r²SCAN+D4 predicts that RbKAgSb (#40) has a conduction-band effective mass of 0.45 m_0.
r²SCAN+SOC predicts that Rb2Cu2HfS4 (#21) has a calculated E_gap of 2.43 eV.
rSCAN gives Cs2PbCl2At2 (#139) (at 1.5 GPa) a V/N of 41.8 A^3/atom.
DFT (r2SCAN) gives Mg2HgZn3Te6 (P3m1) a calculated Eg (direct) of 1.017 eV.
DFT (PBEsol) gives Ti3GaB (Pm-3m) a V/N of 14.9 A^3/atom.
r²SCAN+rVV10 predicts that Sr2Fe2OS2Cl2 (#139) has a V/N of 19.0 A^3/atom.
DFT (PBEsol) predicts that In4GaNSb4 (#160) has a V/N of 29.3 A^3/atom.
hybrid DFT (HSE06) predicts that SnPbGe4S2Te4 (Cm) (+3% biaxial strain in the (001) plane, other dimensions held) has a ⟨dNN⟩ of 2.785 Å, a smallest first-neighbour distance of tin of 2.639 Å and a largest Sn–ligand distance in the first coordination shell of 2.731 Å.
hybrid DFT (HSE06) predicts that Ga2Al2N3Sb (#5) (remark: doubtful) has a calculated E_gap of 0.25 eV.
r²SCAN+D3(BJ)-ATM predicts that LaAlPAs (#160) (remark: doubtful) has a harmonic mean of the directional hole effective masses of 1.019 m_0.
DFT (PBEsol) gives rocksalt HfN (+1.8% [110]/[001] shear strain) (remark: without LO-TO splitting) a highest-frequency Γ mode without LO–TO splitting of 504 cm-1.
DFT (r2SCAN) gives chalcopyrite AgAlSe2 (#122) a highest zone-center phonon frequency of the computed cell of 360.2 cm-1.
B3PW91 gives Al2AsBi (R3m) (on the lattice of Al2AsSb) a calculated Eg (direct) of 0.997 eV.
DFT (r2SCAN) gives TiNb5C3 (R3) a formation energy from the elements of -0.64 eV per atom.
rMS-RPBEl gives Cu5As (#65) (with the lattice vectors of Fe5As) a density of states within about 0.2 eV of the Fermi energy of 0.271 states/eV per atom.
DFT (r2SCAN) gives Ir4Ni (#166) (biaxial ε∥ = -3%, (0001) plane) a V/N of 13.0 A^3/atom.
HSE06+D3(BJ) predicts that Sc2Te2S (R-3m) has an elastic stiffness constant C44 of 28.17 GPa, a Poisson's ratio νH in the Hill approximation of 0.185, an isotropic aggregate VP of 4.110 km/s, a shear sound speed (polycrystalline) of 2.554 km/s and a ΘD (elastic) of 290.0 K.
TM gives Sc3Ag2Zn3 (#189) (remark: doubtful: it includes the strain energy of another functional's geometry) a formation energy from the elements of -0.15 eV per atom.
BEEF-vdW gives hexagonal close-packed Rb a V/N of 94.4 A^3/atom. Measurements on Rb (Im-3m) find a volume of 87.10 Å³/atom (5 K, diffraction).
hybrid DFT (HSE06) gives Al3GaPAsSb2 (#38) a calculated Eg (direct) of 1.007 eV.
HISS+SOC predicts that Hf3MoSe5Te3 (#156) has a density of states within about 0.4 eV of the Fermi energy of 0.211 states/eV per atom.
r²SCAN+D3(BJ) gives Ta2Se (#129) a density of states within about 0.4 eV of the Fermi energy of 0.529 states/eV per atom.
AM05+SOC predicts that D022 VPd3 (I4/mmm) (+1% biaxial strain in the (001) plane) has a density of states within about 0.2 eV of the Fermi energy of 0.874 states/eV per atom, a maximum spin magnetic moment on a single atom of 0.454 μ_B and a largest magnitude of the atomic orbital moment μL of 0.008 μ_B.
DFT (PBEsol) predicts that Ti2NiH2 (#139) has a lowest Γ-point phonon frequency excluding acoustic modes (imaginary reported as negative) of 184.5 cm-1.
DFT (r2SCAN) predicts that Ca2Sb (P4/nmm) (on the lattice of Y2Sb) has a ρλ along the c-axis of 36.69 10⁻¹⁶ Ω m².
PBE0 predicts that In2Al3P5 (#119) (at 3 GPa) (remark: without LO-TO splitting) has a highest-frequency Γ mode without LO–TO splitting of 473 cm-1.
DFT (PBEsol) gives KInO2 (#194) a static dielectric constant κ of 10.4.
hybrid DFT (HSE06) gives YWO4 (#65) (biaxial ε∥ = -1%, (001) plane) a lowest Γ-point phonon frequency excluding acoustic modes (imaginary reported as negative) of -29.03 cm-1.
hybrid DFT (HSE06) gives InNbO4 (#30) a calculated E_gap of 4.90 eV.
optB88-vdW predicts that delta-Pd2Al3 (at 4.5 GPa) has a lowest Γ-point phonon frequency excluding acoustic modes (imaginary reported as negative) of 139.2 cm-1.
WC gives Y6InAgZn4 (I4/mmm) (remark: doubtful: it includes the strain energy of another functional's geometry) a ΔE_mix vs. P4/mmm Y3AgZn2 and P4/mmm Y3InZn2 of 8.670 meV atom⁻¹.
MS2 predicts that Pt2GeSi (#225) has a density of states within about 0.2 eV of the Fermi energy of 0.358 states/eV per atom and a mean carrier speed at the Fermi energy of 9.293 10⁵ m/s.